Simulation summary

With PBEsol, we obtain for Na (Im-3m) (b.c.c. input cell) a Poisson's ratio (Voigt–Reuss–Hill average) of 0.339. In experiments on it, the Poisson's ratio is 0.34 (bcc, 298 K).

Calculations on LaLuV₂O₈ (lanthanum lutetium vanadium oxide) (I-4m2) with LDA yield a transverse wave speed cT in a polycrystalline solid of 2.841 km/s and an elastic-constant Debye temperature TD of 401.5 K.

Calculations on intermetallic Cu₂RhAg (P3m1) with PET-OMat-S (machine-learned potential) (remark: without LO-TO splitting) yield a top zone-centre optical mode of 238 cm^-1.

Calculations on ZrTaCN (P4/mmm) with PBEsol yield a ΔHf of -1.24 eV atom⁻¹.

Calculations on OsO2 (P42/mnm) (+1% biaxial strain in the (001) plane) with PBEsol yield a cell volume per atom of 10.7 A^3/atom. In the lab, unstrained OsO2 (P42/mnm) shows a volume of 10.75 Å³/atom (diffraction).

Calculations on TiSi₃C₄ (P-4m2) with GFN1-xTB (tight binding) yield a reciprocal of the direction-averaged inverse hole effective mass of 1.224 m_e, a Voigt–Reuss–Hill shear modulus of 85.68 GPa, a Hill Young's modulus EH of 222.6 GPa, a C11 of 362.7 GPa and a C12 of 75.33 GPa.

Calculations on ZrSiC₂ (P3m1) (biaxial ε∥ = -3%, (0001) plane) with PBE yield a cell volume per atom of 13.0 A^3/atom.

With PET-OMat-S (machine-learned potential), we obtain for SbGa3P4 (I-42m) (remark: doubtful: the cell is unstable against strain in DFT) a C11 of 70.75 GPa, a C12 of 53.52 GPa, a C13 of 50.00 GPa, a C33 of 81.96 GPa and a C44 of -33.76 GPa.